1. tetragonal KMgAs (space group P4/nmm): DFT-PBE lattice parameter a 4.577 Å, unit-cell parameter c 7.869 Å, ρ 2.787 g/cm³, mean distance to the closest neighbouring atom 2.988 Å, shortest K–neighbor distance in the first coordination shell 3.485 Å, longest K–X distance (X = first-shell neighbor) 3.615 Å; vs observed: a = 4.546, c = 7.716 Å
2. cubic K2SiF6 (space group Fm-3m), +1.6% uniaxial strain along [001], other dimensions held: PBE+D3 ΔE vs. the undeformed cell -0.805 meV/atom, stress along the uniaxial loading direction (positive for tension) 0.537 GPa
3. Ta3CN2 (space group C2/m): DFT-PBEsol V/N 10.7 Å³/atom
4. RbCuTe (space group P4/nmm), +0.5% biaxial strain in the (001) plane: DFT-HSE06 computed direct band gap 1.202 eV
5. orthorhombic HfZrTi2O8 (space group C222), +2% uniaxial strain parallel to [010]: revPBE computed E_gap 2.39 eV
6. Rb2TeO3 (space group C2/m): HSE06@PBE computed E_gap 4.83 eV
7. InGaAl2Se6 (space group Cm), -1.2% biaxial strain in the (001) plane: GLLB-SC (remark: doubtful) mh* (harmonic average over directions) 0.739 m_0
8. trigonal Sn2SiGe3 (space group P3m1), -0.75% isotropic strain within the (0001) plane: DFT-PBEsol computed E_gap 0.00 eV
9. Bi3V3N8 (space group Pm), -1.6% uniaxial strain along [100]: DFT-PBE lattice parameter a 7.724 Å, lattice parameter b 3.399 Å, unit-cell parameter c 9.414 Å, ρ 6.366 g/cm³, mean distance to the closest neighbouring atom 1.940 Å, shortest Bi–neighbor distance in the first coordination shell 2.214 Å
10. tetragonal tungsten(VI) oxide (space group P4/ncc): DFT-PBEsol V/N 13.4 Å³/atom; vs observed: volume = 13.74 Å³/atom (diffraction)
11. rhombohedral ordered Ta1.5Nb1.5Si (space group R32): DFT-PBEsol V/N 16.3 Å³/atom
12. WMoS2Se2 (space group R3m), at 3 GPa: GW (G0W0@PBEsol) computed E_gap 0.84 eV; vs observed: WMoS2Se2 (alloy, P63/mmc): optical gap = 1.74 eV (nanostructure, UV-Vis absorbance)
13. tetragonal Cu2InGaSe4 (space group I-4), +3% uniaxial strain parallel to [001]: vdW-DF ΔE vs. the undeformed cell 2.471 meV/atom, stress along the uniaxial loading direction (positive for tension) 1.011 GPa
14. Sc2AlN3 (space group C2/m): SevenNet-0 (machine-learned potential) Hill shear modulus 121.0 GPa, Young's modulus (Voigt–Reuss–Hill average) 310.6 GPa
15. beta-NiMn, +2% isotropic strain within the (001) plane: DFT-r2SCAN (remark: without LO-TO splitting) ω_max(Γ) 254 1/cm
16. hexagonal Cs3IBr2 (space group P-6m2): DFT-PBE (remark: doubtful) mh* (harmonic average over directions) 2.634 m_0
17. orthorhombic Ca2AgSn (space group Amm2), -1.6% uniaxial strain parallel to [001]: DFT-PBEsol lattice parameter a 4.837 Å, lattice parameter b 3.818 Å, unit-cell parameter c 11.60 Å, ρ 4.755 g/cm³, mean distance to the closest neighbouring atom 3.069 Å, shortest Sn–neighbor distance in the first coordination shell 2.942 Å
18. orthorhombic ordered Ge0.5Si0.5O2 (space group Cmmm): GW (G0W0@PBE) computed E_gap 5.54 eV
19. monoclinic SnSi2O6 (space group C2), at the lattice parameters of GeSi2O6: mBJ average electron effective mass 0.71 m_0
20. hexagonal nickel monoboride (space group P63/mmc), +1% isotropic strain within the (0001) plane: RPBE mean density of states in a window of roughly ±0.2 eV centred on EF 0.569 states/eV per atom, avg. Fermi velocity vF 3.657 10⁵ m/s, ΔE vs. the undeformed cell 1.094 meV/atom, mean biaxial stress (tension positive) 2.306 GPa
21. WMo3SeTe7 (space group P3m1), -1.5% biaxial strain in the (0001) plane: r²SCAN+rVV10 V/N 24.4 Å³/atom
22. trigonal WNbS2Se2 (space group P3m1): DFT-r2SCAN (remark: doubtful: it includes the strain energy of another functional's geometry) ΔEf -0.92 eV per atom
23. orthorhombic InSnBr3 (space group Pnma): DFT (LDA) V/N 30.1 Å³/atom
24. AgGa2 (space group P4/mmm): DFT-PBE mean density of states in a window of roughly ±0.2 eV centred on EF 0.339 states/eV per atom, avg. Fermi velocity vF 10.17 10⁵ m/s
25. InPbSi (space group P63/mmc): DFT-r2SCAN mean density of states in a window of roughly ±0.2 eV centred on EF 0.503 states/eV per atom
26. trigonal ordered MgS0.5Te0.5 (space group P3m1), +2.4% isotropic strain within the (11-20) plane: DFT-PBE ΔE vs. the undeformed cell 6.688 meV/atom, mean biaxial stress (tension positive) 1.609 GPa
27. rhombohedral Li16Nb2N8O (space group R-3), +0.75% isotropic strain within the (11-20) plane: PET-OMat-S (machine-learned potential) ΔE vs. the undeformed cell 0.567 meV/atom, mean biaxial stress (tension positive) 1.215 GPa
28. L10 NiFe, pressure: 6 GPa: DFT-PBEsol volume change -2.663 %
29. trigonal PbTi2SiO8 (space group P3m1): DFT-PBEsol lattice parameter a 5.885 Å, unit-cell parameter c 9.683 Å, ρ 2.624 g/cm³, mean distance to the closest neighbouring atom 1.740 Å, shortest Si–neighbor distance in the first coordination shell 1.614 Å, longest Si–X distance (X = first-shell neighbor) 1.631 Å
30. anatase titanium dioxide, +1.5% isotropic strain within the (001) plane: TPSS computed E_gap 2.09 eV; vs observed: unstrained TiO2 (anatase, I41/amd): band gap = 3.2 eV
31. trigonal GeC5 (space group P3m1), +2.4% isotropic strain within the (0001) plane: DFT-PBEsol (remark: without LO-TO splitting) ω_max(Γ) 1226 1/cm
32. monoclinic ordered GaTe0.5Se0.5 (space group Cm): LDA+SOC computed E_gap 0.00 eV; vs observed: GaTe0.5Se0.5 (alloy, monoclinic, C2/m): band gap = 1.8 eV (nanostructure, photoluminescence)